Task: estimate the DFT-HSE06 result for rhombohedral GeSb<sub>2</sub>Se<sub>4</sub> in R3m, rhombohedral.
Answer: calculated max. energy gap near E<sub>F</sub> 0.481 eV and calculated occupied-unoccupied gap 0.481 eV

Q: What does r²SCAN+rVV10 give for RbK4CuSb2 in R-3m?
A: The calculated max. energy gap near E<sub>F</sub> is 1.331 eV and the calculated occupied-unoccupied gap is 1.331 eV.

Q: What does r²SCAN+rVV10 give for a neutral Ru interstitial in Ba3CaRu2O9 in P63/mmc (30-atom cell) (remark: not the ground state)?
A: The calculated max. energy gap near E<sub>F</sub> is 0.361 eV and the calculated occupied-unoccupied gap is 0.361 eV.

Q: What does HSE06+D3(BJ) give for trigonal Hf<sub>4</sub>ZrS<sub>9</sub>Se in P3m1, trigonal?
A: The calculated max. energy gap near E<sub>F</sub> is 1.151 eV and the calculated occupied-unoccupied gap is 1.151 eV.

Task: estimate the HISS result for γ-GaSe.
Answer: calculated max. energy gap near E<sub>F</sub> 2.167 eV and calculated occupied-unoccupied gap 2.167 eV
In the lab, it shows a band gap of 2.0 eV.

Q: What does AK13 give for neutral V<sub>O</sub> (site 2 of 4) in monoclinic MgZrNb<sub>2</sub>O<sub>8</sub> in C2, monoclinic (24-atom host supercell)?
A: The calculated max. energy gap near E<sub>F</sub> is 2.125 eV and the calculated occupied-unoccupied gap is 1.187 eV.

Q: What does TM give for neutral V<sub>Mg</sub> in cubic MgZn<sub>3</sub>Se<sub>4</sub> in P-43m, cubic (32-atom host supercell) (remark: doubtful: the moment doesn't fit the electron count, so bands are partly filled on this k-mesh)?
A: The calculated max. energy gap near E<sub>F</sub> is 1.653 eV and the calculated occupied-unoccupied gap is 0.000 eV.

Task: estimate the r²SCAN50 result for tetragonal Cs<sub>2</sub>Rb<sub>2</sub>OBr<sub>2</sub> in I4/mmm, tetragonal.
Answer: calculated max. energy gap near E<sub>F</sub> 4.703 eV and calculated occupied-unoccupied gap 4.703 eV

Q: What does DD-RSH-CAM give for Br<sub>S</sub> (8-fold site) in hexagonal Rb<sub>6</sub>HgS<sub>4</sub> in P6<sub>3</sub>mc, hexagonal (site fraction 1/16)?
A: The calculated max. energy gap near E<sub>F</sub> is 2.511 eV and the maximum local spin moment is 0.033 μ_B.

Task: estimate the DD-r²SCANH result for neutral Zn<sub>i</sub> in trigonal MgCdZn<sub>2</sub>Se<sub>4</sub> in P3m1, trigonal (32-atom host supercell).
Answer: calculated max. energy gap near E<sub>F</sub> 1.230 eV and calculated occupied-unoccupied gap 1.230 eV

Task: estimate the r²SCAN+rVV10 result for Pb<sub>In</sub> in monoclinic InAl<sub>5</sub>P<sub>2</sub>As<sub>4</sub> in Pm, monoclinic (site fraction 1/4).
Answer: calculated max. energy gap near E<sub>F</sub> 0.957 eV and calculated occupied-unoccupied gap 0.000 eV

Task: estimate the DFT-HSE06 result for In<sub>Cd</sub> (site 4 of 4) in trigonal Cd<sub>2</sub>HgTe<sub>3</sub> in P3m1, trigonal (site fraction 1/12).
Answer: calculated max. energy gap near E<sub>F</sub> 0.479 eV and calculated occupied-unoccupied gap 0.000 eV

Task: estimate the MS1 result for cubic WO<sub>3</sub>.
Answer: calculated max. energy gap near E<sub>F</sub> 0.748 eV and calculated occupied-unoccupied gap 0.748 eV
In the lab, WO3 (P21/c) shows a band gap of 2.7 eV (n-type).

Task: estimate the DFT-HSE06 result for Sb<sub>Te</sub> in orthorhombic Pb<sub>2</sub>SeTe in Pmmn, orthorhombic (site fraction 1/8).
Answer: calculated max. energy gap near E<sub>F</sub> 0.293 eV and calculated occupied-unoccupied gap 0.000 eV
Experimentally, undoped PbSe0.5Te0.5 (alloy, Fm-3m) has a band gap of 0.3 eV (300 K, optical gap).

Task: estimate the DFT-PBEsol result for neutral Ar<sub>i</sub> in tetragonal CsMg<sub>2</sub>Zn<sub>2</sub>As<sub>3</sub> in P-4m2, tetragonal (32-atom host supercell).
Answer: calculated max. energy gap near E<sub>F</sub> 0.982 eV and calculated occupied-unoccupied gap 0.982 eV

Q: What does DFT-HSE06 give for Cs<sub>Fr</sub> in cubic Fr<sub>2</sub>CoF<sub>6</sub> in Fm-3m, cubic (x_Cs = 25%) (remark: doubtful: the run may have ended in a false, metastable or unconverged electronic or spin state)?
A: The calculated max. energy gap near E<sub>F</sub> is 3.304 eV, the calculated occupied-unoccupied gap is 3.304 eV, the M<sub>tot</sub> per cell is 2 μ_B and the maximum local spin moment is 1.145 μ_B.